DFT results

Within DFT-r2SCAN, Pm₃₁CaN₃₁S in P1̄, #2 is found to have an energy of formation of -1.69 eV/atom. Within r²SCAN+rVV10, CdLi₄Te₃ in C222₁, #20 is found to have an energy of formation of -0.97 eV/atom. Pa₃KO₈ in R3̄m, #166 was studied in r²SCAN+rVV10, where its energy of formation equals -3.62 eV/atom. Within DFT-r2SCAN, Pt₂CaNa₂ in I4/mmm, #139 is found to have an energy of formation of -0.39 eV/atom. potassium metaantimonate in R3̄, #148 was studied in PBE0, where its energy of formation equals -1.64 eV/atom. Experiment gives ZnO (P63mc) a formation enthalpy of -348.28 kJ/mol (298.15 K). wurtzite ZnO in P63mc was studied in DFT-r2SCAN, where its energy of formation equals -1.64 eV/atom. Within DFT-r2SCAN, V₁₅MgLi₁₂Na₃SiO₄₈ in P1, #1 (spin-paired calculation) is found to have an energy of formation of -2.56 eV/atom. KMoO3 in Pm-3m was studied in DFT-r2SCAN, where its energy of formation equals -2.23 eV/atom. Within r²SCAN+rVV10, BaHfSe3 in Pnma is found to have an energy of formation of -1.91 eV/atom. In the lab, SiS2 (Ibam) shows a formation enthalpy of -250.6 kJ/mol (298 K). Within DFT-r2SCAN, silicon(IV) sulfide in P4₂/nmc, #137 is found to have an energy of formation of -0.72 eV/atom. When HfTiO4 (orthorhombic alpha-PbO2 type, disordered, Pbcn) is measured, the formation enthalpy is -2034 kJ/mol (powder, 298 K, oxide-melt solution calorimetry with tabulated oxide enthalpies). Within DFT-r2SCAN, ordered Hf₀.₅Ti₀.₅O₂ in P2/c, #13 (spin-paired calculation) is found to have an energy of formation of -3.54 eV/atom. Ta₂Hf₇C₆Te₃ in P6₃/mcm, #193 was studied in DFT-r2SCAN, where its energy of formation equals -0.85 eV/atom. Within DFT-HSE06, AgIrS2 in R-3m is found to have an energy of formation of -0.47 eV/atom. Cu₂Se₃O₁₀ in P1, #1 was studied in r²SCAN+U+rVV10, where its energy of formation equals -0.72 eV/atom. Ge₆B₇As₆N₇ in P6̄, #174 was studied in DFT-r2SCAN, where its energy of formation equals -0.76 eV/atom. Ga₂Si₃O₉ in P1̄, #2 was studied in DFT-r2SCAN, where its energy of formation equals -2.52 eV/atom.